First-principles data

When Sc2Co [I4/mcm] is calculated with DFT-r2SCAN, the length of lattice vector a is 6.275 Å, the lattice constant c is 5.625 Å, the D_calc is 4.463 g cm⁻³, the average nearest-neighbor distance ⟨d_NN⟩ is 2.701 Å and the mean interatomic distance between scandium and its 4 nearest neighbouring atoms is 2.701 Å. As measured, it has a = 6.377, c = 5.618 Å (diffraction). When InGa3PAs3 [R3m] is calculated with DFT-r2SCAN, the length of lattice vector a is 4.043 Å, the lattice constant c is 39.83 Å, the D_calc is 5.121 g cm⁻³, the average nearest-neighbor distance ⟨d_NN⟩ is 2.460 Å, the shortest As–X distance (X in the first shell) is 2.438 Å and the distance from arsenic to the furthest atom in its first coordination sphere is 2.559 Å. We ran DFT-r2SCAN on MgPdZn2 [P4/mmm] and found that its length of lattice vector a is 3.836 Å, its lattice constant c is 4.059 Å, its D_calc is 7.271 g cm⁻³ and its average nearest-neighbor distance ⟨d_NN⟩ is 2.712 Å. When H6O2ICl [R3m] is calculated with HSE06+D3, the length of lattice vector a is 4.955 Å, the D_calc is 2.301 g cm⁻³, the average nearest-neighbor distance ⟨d_NN⟩ is 1.232 Å, the shortest I–X distance (X in the first shell) is 2.265 Å and the distance from iodine to the furthest atom in its first coordination sphere is 2.265 Å.